Simulation summary

crystal; space group; system; measured; method; remark; result
hexagonal RuTaNbC; P-6m2, #187; -; -; optB88-vdW; -; DOS near EF (about ±0.2 eV) 0.638 states/eV per atom
rhombohedral Sc2Bi2STe5; R3m, #160; -; -; DFT (LDA); doubtful: it includes the strain energy of another functional's geometry; formation energy -0.7 eV atom⁻¹
Ag2ZnSiS4; Pc; +1.5% biaxial strain in the (010) plane; -; DFT-PBEsol; -; "wavenumber of the lowest-lying optical phonon at the Brillouin zone centre (negative if imaginary) 34.29 cm-1; direction-averaged optical dielectric constant 6.799; directionally averaged long-wavelength refractive index 2.607"
tetragonal CdZn2BeSe4; P-42m, #111; -; -; DFT-PBEsol; without LO-TO splitting; highest Γ-point phonon frequency 449 cm-1
trigonal InCuAu4; P3m1, #156; -; -; DFT-PBEsol; -; "density ρ 15.78 g/cm^3; length of lattice vector a 2.946 Å"
HfTiWC2; R3m; -; -; hybrid DFT (HSE06); -; DOS near EF (about ±0.2 eV) 0.203 states/eV per atom
cubic InAg4La; F-43m, #216; -; -; hybrid DFT (HSE06); -; "νH 0.301; vL (polycrystal) 3.732 km/s; aggregate shear-wave velocity VS 1.990 km/s; Debye temperature ΘD from the average sound velocity 238.4 K"
rhombohedral BiInRb2I6; R-3, #148; fixed Cs2InBiI6 cell; -; PBEsol+D3(BJ); -; theoretical minimum vertical band gap 1.050 eV
FrCoF6; R-3; -; -; hybrid DFT (HSE06); -; total magnetic moment per atom 0.2 μ_B/atom
tetragonal Ag2LaGeSi; I4mm, #107; -; -; DFT-PBEsol; -; wavenumber of the lowest-lying optical phonon at the Brillouin zone centre (negative if imaginary) 82.08 cm-1
Cd4PbS3Se2; Imm2; -; -; DFT (r2SCAN); -; wavenumber of the lowest-lying optical phonon at the Brillouin zone centre (negative if imaginary) 23.16 cm-1
InGa2AlSb4; P-42m; -; -; DFT (r2SCAN); -; wavenumber of the lowest-lying optical phonon at the Brillouin zone centre (negative if imaginary) 48.82 cm-1
9R-BaRuO3; R-3m; -; highest zone-centre phonon = 625 cm⁻¹ (9-layer polytype, single crystal, 300 K, Raman scattering); DFT-PBEsol; without LO-TO splitting; highest Γ-point phonon frequency 671 cm-1
Nb5Pd; Cmmm; -2% biaxial strain in the (010) plane; -; DFT-PBEsol; -; mean atomic volume 17 Å^3/atom
tetragonal BaCsAs; P4/nmm, #129; -; -; hybrid DFT (HSE06); -; theoretical electronic band gap 1.3 eV
rhombohedral Co3PdGeSi3; R3, #146; -; -; PET-OMat-S (machine-learned potential); -; incompressibility 181 GPa